Computed values

rVV10 run on orthorhombic InBr in Cmcm, no. 63 finished: average volume per atom = 33.0 Å3/atom; vs experiment: volume = 32.67 Å³/atom (diffraction)
HSE06 run on rhombohedral CsIO3 in R3m, no. 160 finished: calculated band gap Eg = 4.56 eV; vs experiment: band gap = 4.2 eV (powder)
HSEsol run on sylvanite (AgAuTe4) finished: lattice constant a = 8.887 angstrom, lattice constant b = 4.503 angstrom, lattice parameter c = 10.055 angstrom, lattice angle β = 124.02 degrees; vs experiment: b = 4.478 Å (X-ray structure refinement, on the paper's own axes)
vdW-DF3-opt2 run on wurtzite CdS in P6_3mc, no. 186 finished: average volume per atom = 25.3 Å3/atom; vs experiment: volume = 25.12 Å³/atom (diffraction)
vdW-DF2 run on B2 TiCo in Pm-3m finished: net spin moment = 0.45 μB per atom
r2SCANh run on monoclinic AsSeI in P2_1/c, no. 14 finished: calculated direct band gap = 2.47 eV
rev-vdW-DF2 run on NaCaB5O6(OH)6·5H2O in P-1 finished: E_form = -1.69 eV per atom
r2SCAN0 run on AlB2-type VB2 in P6/mmm, no. 191 finished: lattice constant a = 2.972 angstrom, lattice parameter c = 2.962 angstrom; vs experiment: a = 2.998 Å